{"compound": "Ra3Sr3Te2O4", "space_group": "P-1, triclinic", "method": "DFT-HSE06", "computed smallest direct gap [eV]": 2.536}
{"compound": "A15 Nb3Rh", "system": "uniaxial strain ∥ [110]: +0.5%", "method": "DFT-PBEsol", "average volume per atom [Å^3/atom]": 16.7, "observed": "unstrained Nb3Rh (Pm-3n): volume = 16.73 Å³/atom (diffraction)"}